Computed values

rhombohedral intermetallic NiPt in R-3m was studied in WC, where its magnetic moment equals 0.47 μB per atom. Measurements on NiPt (disordered, Fm-3m) find a saturation moment per atom of 0.25 μB (disordered, vibrating sample magnetometer).
FeAl in Pm-3m (+1% biaxial strain in the (001) plane) was studied in CHGNet 0.3.0 (machine-learned potential), where its energy relative to the unstrained cell equals 1.145 meV/atom and its mean in-plane stress, positive in tension equals 1.325 GPa.
Au was studied in rVV10, where its volume equals 18.4 Å³ per atom. Experimentally, it has a volume of 16.88 Å³/atom (293 K, diffraction).
Within DFT (PBEsol), tetragonal lead hafnium titanium oxide Pb3HfTi2O9 in P4mm is found to have an electron effective mass of 0.79 electron masses.
Within DFT (PBEsol), a 2D sheet of MoSSe (isotropic in-plane strain of -2%) is found to have an energy relative to the unstrained cell of 12.66 meV/atom and a mean in-plane stress, positive in tension of -3.396 N/m.
Ge4SSe2Te in Pm (Pm order with 44% unlike pairs) was studied in PBE+D2 (remark: doubtful: it includes the strain energy of another functional's geometry), where its energy relative to the Pm order with 22% unlike pairs equals 0.184 meV/atom.
Within PET-OMat-S (machine-learned potential), orthorhombic tantalum tungsten nitride TaWN2 in Pmm2 ((010)-plane biaxial strain: +3%, cell clamped out of plane) is found to have a lowest optical phonon at the zone centre (negative if imaginary) of 123.0 cm⁻¹.
trigonal SnSi5C6 in P31m was studied in HSE06@PBE, where its calculated smallest direct gap equals 3.353 eV.
Within hybrid DFT (HSE06), K2PtCl6-type Rb2TiCl6 is found to have a calculated band gap of 3.53 eV.
Within DFT (PBEsol), tetragonal scandium tantalum oxide ScTaO4 in P-4m2 is found to have a density of 7.697 g/cm³, a mean distance to the nearest neighbour of 2.015 Å, a lattice constant a of 3.486 Å, a lattice constant c of 5.148 Å and a mean distance from the Sc site to its 4 nearest neighbours of 2.052 Å.
Within PBE+U, orthorhombic GdWBC in Pnma is found to have a lattice constant a of 5.712 Å, a lattice constant b of 3.821 Å and a lattice constant c of 10.64 Å.
orthorhombic niobium vanadium silicide Nb2VSi6 in C222 was studied in DFT (r2SCAN), where its density of states within about 0.2 eV of the Fermi level equals 0.404 states/eV per atom.
Within DFT (LDA), InAlSb2 in P3m1 is found to have a bulk modulus of 51 GPa.
C in Fd-3m (+3.6% shear strain between [110] and [001]) was studied in PBEsol0, where its calculated smallest direct gap equals 7.083 eV. As measured, unstrained C (diamond, Fd-3m) has a smallest direct gap of 7.3 eV (298 K).
LiVF4 in P21/c was studied in PBE+U, where its formation energy equals -3.23 eV per atom.
Ta2WMo2 in I4mm (+1.5% biaxial strain in the (001) plane, other dimensions held) was studied in EAM (force field), where its energy relative to the unstrained cell equals 11.89 meV/atom and its mean in-plane stress, positive in tension equals 7.438 GPa.
Within PBE+U, monoclinic vanadium silver oxide V3AgO6 in P2 is found to have a largest spin moment on one atom of 1.850 μB.
Within GFN1-xTB (tight binding), 4H-Ge is found to have a volume of 24.4 Å³ per atom. Experimentally, Ge (Fd-3m) has a volume of 22.64 Å³/atom (298 K, diffraction).
monoclinic Pb2Ti4O9F2 in C2/m was studied in hybrid DFT (HSE06), where its calculated band gap equals 3.75 eV. In the lab, it shows a band gap of 3.0 eV (powder, UV-visible diffuse reflectance).
Within SevenNet-l3i5 (machine-learned potential), tetragonal intermetallic Re2ZnAl in P4/mmm is found to have a lowest optical phonon at the zone centre (negative if imaginary) of 53.58 cm⁻¹.
h-BN (uniaxial strain ε = -1% along [1-100]) was studied in rev-vdW-DF2, where its lowest optical phonon at the zone centre (negative if imaginary) equals 36.03 cm⁻¹.
hexagonal intermetallic Lu3Ru2 in P63/m was studied in DFT (r2SCAN), where its formation energy equals -0.33 eV per atom.
HfSnSe4 in R-3m was studied in SevenNet-0 (machine-learned potential), where its volume equals 25.0 Å³ per atom.
ScLuTi2O6 in P-3m1 (+2.4% biaxial strain in the (10-10) plane, other dimensions held) was studied in vdW-DF-C09, where its calculated band gap equals 0.00 eV.